lead barysilite (Pb3Si2O7): theory against experiment

Lattice constant a: calculated: DFT-PBEsol 10.14 Å | measured: 10.13 Å (powder, Guinier X-ray diffraction); 10.126 Å
Volume: calculated: DFT (r2SCAN) 16.25 Å³/atom; DFT-PBEsol 15.91 Å³/atom; SevenNet-0 (machine-learned potential) 17.18 Å³/atom | measured: 15.90 Å³/atom (diffraction)
Lattice constant c: calculated: DFT-PBEsol 38.62 Å | measured: 38.678 Å; 38.7 Å (powder, Guinier X-ray diffraction)
Density: calculated: DFT-PBEsol 6.87 g/cm³; DFT (r2SCAN) 6.72 g/cm³ | measured: 6.707 g/cm³ (barysilite)